DFT results

Task: estimate the r²SCAN result for SrPdGeN (P4/nmm, #129) (remark: metallic, and in good metals electrons carry most of the heat).
Answer: electronic thermal conductivity LσT at 300 K (Wiedemann–Franz) 21 W m-1 K-1, B/G 2.20, longitudinal sound velocity 4.99 km/s, speed of sound (transverse waves) 2.65 km/s, Debye-averaged speed of sound 2.96 km/s, Debye temperature 337 K and minimum lattice thermal conductivity 0.84 W m-1 K-1

Task: estimate the r2SCAN+SOC result for KSc(SeO<sub>3</sub>)<sub>2</sub> (Pnma, #62).
Answer: r2SCAN band gap with spin-orbit coupling 4.30 eV
When KSc(SeO3)2 (Pnma) is measured, the optical gap is 5.4 eV (298 K, UV-vis diffuse reflectance).

Task: estimate the r²SCAN result for Ba4VN4 (P-1).
Answer: principal component of the electric field gradient at the vanadium site -1.41 ×10²¹ V/m², asymmetry parameter of the electric field gradient at V 0.41, modulus of the vanadium nuclear quadrupole coupling e²Qq/h 1.78 MHz and highest V NQR frequency 0.374 MHz

Q: What does r²SCAN give for La<sub>2</sub>Pd<sub>3</sub>CuAs<sub>4</sub> (P-4m2, #115)?
A: The unscreened free-electron (Drude) plasma energy is 3.56 eV, the smallest principal Drude plasma energy ħω_p is 2.55 eV, the lowest plasmon excitation energy is 14.72 eV, the absorptance averaged over the solar spectrum in the opaque limit is 47 %, the visible light transmission (VLT) through a 10 nm film is 29 % and the spectral width of the indefinite-permittivity range is 0.00 eV.

Q: What does r2SCAN+U give for Ba2NpNbO6 (C2/m)?
A: The Ba 5p electron count per atom (filled states) is 5.9, the centroid of the occupied Ba 5p PDOS (E<sub>VBM</sub> = 0) is -13.68 eV, the Np 6d electron count per atom (filled states) is 1.3, the centroid of the occupied Np 6d PDOS (E<sub>VBM</sub> = 0) is -5.14 eV, the Np 5f electron count per atom (filled states) is 4.2 and the centroid of the occupied Np 5f PDOS (E<sub>VBM</sub> = 0) is -0.52 eV.

Q: What does r²SCAN give for Ni2Rh7 (P-31m)?
A: The Ni–Rh nearest-neighbor distance is 2.62 angstrom and the closest Rh–Rh contact distance is 2.62 angstrom.

Task: estimate the r²SCAN result for Ti2AgZn (P4/mmm).
Answer: K<sub>0</sub> 116 GPa

Task: estimate the r²SCAN result for Pa<sub>2</sub>H<sub>2</sub>SeS (P-3m1, #164).
Answer: unscreened plasma frequency 1.83 eV, v<sub>F</sub>,rms 1.86 ×10⁵ m/s, ρ<sub>0λ</sub> product 29.4 ×10⁻¹⁶ Ω m², minimum plasma frequency 1.10 eV, largest principal plasma frequency 2.10 eV and product of resistivity and electron mean free path along the most favourable axis 23.0 ×10⁻¹⁶ Ω m²

Q: What does r2SCAN+rVV10 give for C<sub>19</sub>H<sub>12</sub>INO (P2<sub>1</sub>, #4)?
A: The modulus of the nitrogen nuclear quadrupole coupling e²Qq/h is 1.49 MHz, the highest N NQR frequency is 1.19 MHz, the principal component of the electric field gradient at the iodine site is 108 ×10²¹ V/m², the asymmetry parameter of the electric field gradient at I is 0.09, the modulus of the iodine nuclear quadrupole coupling e²Qq/h is 1789 MHz and the highest I NQR frequency is 536 MHz.

Task: estimate the HSE06 result for SnNb(PO<sub>4</sub>)<sub>3</sub> (R3c, #161).
Answer: theoretical smallest direct band-gap energy E<sub>g</sub>,dir 4.75 eV, theoretical band-gap energy (incl. SOC) 4.70 eV and theoretical direct band gap with SOC 4.72 eV

Task: estimate the r²SCAN result for MgZr<sub>2</sub>Rh<sub>3</sub> (P4/mmm, #123).
Answer: reflectivity for light of wavelength 450 nm 41 %, reflectivity for light of wavelength 550 nm 41 %, reflectivity for light of wavelength 633 nm 49 % and reflectivity for light of wavelength 650 nm 50 %

Task: estimate the r²SCAN result for CuAg5 (Cm).
Answer: DOS at the Fermi level 0.26 per eV per atom